DFT results

We ran BEEF-vdW on intermetallic RuIn3 (P42/mnm) and found that its mean atomic volume is 23.6 Å^3/atom.
We ran SCAN on jadarite (B3HLiNaO8Si) and found that its mean atomic volume is 9.8 Å^3/atom. When B3HLiNaO8Si (P21/c) is measured, the volume is 9.90 Å³/atom (298 K, diffraction).
When blythite (Mn5O12Si3) is calculated with B3LYP, the mean atomic volume is 10.6 Å^3/atom. In the lab, it shows a volume of 10.40 Å³/atom (diffraction).
We ran PET-OMATPES (a learned potential that was trained on r2SCAN), at its own relaxed structure and not DFT's on OsGe2 (osmium germanide) (C2/m) and found that its mean atomic volume is 15.7 Å^3/atom.